Computed values

When a sheet of NaC12 is calculated with r²SCAN, the density of electronic states g(E) within roughly 0.2 eV on either side of the Fermi level is 0.185 states/eV per atom.

We ran r2SCAN+D3(BJ) on TaHf2Se6 in R-3, #148 (+1.6% biaxial strain in the (0001) plane) and found that its out-of-plane strain ε⊥ for the (0001) orientation is -0.716 %.

When K2ZrPoO6 in Fm-3m is calculated with SCAN+rVV10 (remark: doubtful), the harmonic mean of the directional hole effective masses is 1.463 m_0.

When Ru3Zr3Si2Ge in P-62m, #189 (P-62m order with 42% unlike pairs) is calculated with r²SCAN, the density is 8.109 g/cc, the nearest-neighbor distance averaged over all atoms is 2.582 angstrom, the unit-cell edge length a is 6.734 angstrom and the unit-cell edge length c is 7.359 angstrom.

When C4H12Br4FeAs in F-43m, #216 (+1.5% shear strain between [001] and [110]) is calculated with rVV10, the calculated band gap is 1.0 eV.

We ran PBEsol on RhIrMoW in Pmmm, #47 and found that its calculated band gap is 0.0 eV.

When MoCo3 in P-6m2 is calculated with RPA@PBEsol (remark: doubtful: it includes the strain energy of another functional's geometry), the ΔEf is 0.2 eV per atom. In the lab, MoCo3 (P63/mmc) shows a formation enthalpy of -21.2 kJ/mol (298 K, solid-electrolyte emf data).

When Ni9Co2Pt in P4/mmm, #123 (at 4 GPa) is calculated with MS-B86bl, the total magnetic moment per atom is 0.8 μB per atom.

We ran PBEsol on Na4C4P3N in Fmm2, #42 (C2 order) and found that its E − E(Fmm2 ordering) is -2.434 meV atom⁻¹.

We ran MS-PBEl on Ge2H12B2N2 in P21/c, #14 and found that its CBM effective mass is 0.74 m_0.

When ordered Ge0.5Si3.5C in Imm2, #44 (at 6 GPa) is calculated with PBEsol, the volume is 14 A^3/atom.

When CaMgIn2Al in I-4m2 is calculated with PBEsol, the volume is 24 A^3/atom.